We ran r2SCAN on Li3Ni2OsO6 in C2/m and found that its formation energy is -1.6 eV/atom. When Rb4FeSbCl12 in P4/mmm is calculated with r2SCAN+U+rVV10, the formation energy is -1.6 eV/atom. When Y2MnTe4 in Fd-3m is calculated with PBE, the formation energy is -1.0 eV/atom. When Mg2MnAs2 in Ibam is calculated with PBE, the formation energy is -0.5 eV/atom. We ran r2SCAN on Lu2Co12P7 in P-6 and found that its formation energy is -0.7 eV/atom. We ran r2SCAN on PdSnF6 in R-3 and found that its formation energy is -2.2 eV/atom. When NbKrBr5 in P-1 is calculated with r2SCAN+rVV10, the formation energy is -0.9 eV/atom. We ran PBE on NaBF4 in F-43m and found that its formation energy is -2.9 eV/atom. As measured, NaBF4 (Cmcm) has a formation enthalpy of -1844.7 kJ/mol (298 K). When NdPmN2 in R-3m is calculated with r2SCAN+rVV10, the formation energy is -1.7 eV/atom. When Co6BP2 in P-62m is calculated with r2SCAN, the formation energy is -0.3 eV/atom. When 2H-MoTe2 in P63/mmc is calculated with r2SCAN+D4, the formation energy is -0.3 eV/atom. When MoTe2 (P21/m) is measured, the formation enthalpy is -84 kJ/mol (powder, 298.15 K, quoted from O'Hare and Hope). When CsLuZnS3 in Cmcm is calculated with r2SCAN, the formation energy is -1.7 eV/atom. When SrGa2Ge4 in Cmcm is calculated with r2SCAN, the formation energy is -0.3 eV/atom. When orthorhombic AgInS2 is calculated with HSEsol, the formation energy is -0.6 eV/atom. When C4N4Se in Cmcm is calculated with r2SCAN+rVV10, the formation energy is 0.5 eV/atom. When SrCuP in P63/mmc is calculated with PBE, the formation energy is -0.8 eV/atom. When KTaS3 in Cmc21 is calculated with r2SCAN, the formation energy is -1.3 eV/atom. We ran r2SCAN on EuB2O3F2 in P21 and found that its formation energy is -3.1 eV/atom. When Cs2Zn3N2S in Cc is calculated with r2SCAN, the formation energy is -0.4 eV/atom. When CuUO4 in P21/c is calculated with r2SCAN, the formation energy is -2.4 eV/atom. When BaCu2Se2 in Pnma is calculated with r2SCAN+rVV10, the formation energy is -1.1 eV/atom. When Li4Mg2AlSi in R-3m is calculated with HSE06, the formation energy is -0.2 eV/atom. When Rb3P7 in P41 is calculated with HSE06, the formation energy is -0.5 eV/atom. When RbTaS3 in Pna21 is calculated with r2SCAN, the formation energy is -1.3 eV/atom.